Calculated properties

Compound, Symmetry, System, lab value, Functional, Remark, Volume [Å³ per atom]
Hf3 Sn1 Zn2, P4/mmm, -, -, PET-OMat-S (machine-learned potential), -, 19.4
Ag3 C6 Li1 Na2, R32, +1.5% [11-20] uniaxial strain, -, PBEsol+D3, -, 18.7
Ta3 Tl1, P4/mmm, under 4.5 GPa, -, HSE06, -, 18.4
Mn1 Nb10 Re1, I4/mmm, -, -, PBEsol, -, 16.6
A15 Ta₃Sn, -, -1% [111] uniaxial strain, unstrained Ta3Sn (Pm-3n): volume = 18.36 Å³/atom (diffraction), r²SCAN-L, -, 18.7
Ba3 S6 Ti2, I4/mmm, +1% isotropic strain within the (001) plane, -, r²SCAN, doubtful, 26.2
Ga3 Ni2 V1, P4/mmm, -, -, SG4, -, 12.5
Pt4NiPd3Si4, I-42m, -, -, r²SCAN, -, 14.1
Ga2 S1 Si1, I-42d, -, -, r²SCAN, -, 21.5
Al1 In1 Sc4, Amm2, -, -, PBEsol, -, 21.5
Bi2 Pd1 Pt2, R-3m, -1% isotropic strain within the (0001) plane, -, r²SCAN, -, 21.2
Ge1 N8 Sn3 Zn4, P1, under 10 GPa, -, r²SCAN, -, 12.2
Ba2 Ga2 Sr1, P-3m1, -, -, r²SCAN+D4, -, 37.8
C2 Cu1 Li1, P4/mmm, -, -, SevenNet-l3i5 (machine-learned potential), -, 13.5
Ga1 In1 P2, Cm, -, -, r²SCAN+D4, -, 22.7
CsSrTlCl6, P312, -, -, PBEsol, -, 37.0